[Meep, on PBEsol] Y3Rh4Hg (R-3m), gap: HSE06: mask-induced best-focus difference between two pitches = 9.1 nm, contrast for dense lines and spaces on the mask = 93.6 %
[r2SCANh] orthorhombic O5TiY2: theoretical direct band gap = 5.01 eV, theoretical electronic band gap E_g with SOC included = 4.86 eV, mass per unit volume = 4.76 g/cc, formation energy ΔE_cp relative to the most competing phases = -21 meV/atom
[DFT-r2SCAN] rhombohedral Cu3SeTe3V (R3m): BTE-calculated LTC along the a axis at 300 K using r2SCAN = 6.00 W/(m·K), b-axis lattice thermal conductivity at 300 K from the Boltzmann transport equation with r2SCAN = 6.00 W/(m·K), κ_L along c at 300 K (r2SCAN-BTE) = 6.14 W/(m·K), phonon mean free path at 50% cumulative lattice thermal conductivity at 300 K (BTE, r2SCAN) = 94.0 nm, lattice contribution to the thermal conductivity at 300 K (directional average, single isotope per element, r2SCAN + BTE) = 6.18 W/(m·K), relative weight of four-phonon processes in the scattering of heat-conducting phonons at 300 K (r2SCAN Boltzmann transport) = 10.6 %
[DFT-HSE06] hexagonal CdP2 (P63/mmc): theoretical band gap = 0.00 eV [measured: CdP2 (P43212): band gap = 2.02 eV (single crystal, 293 K)]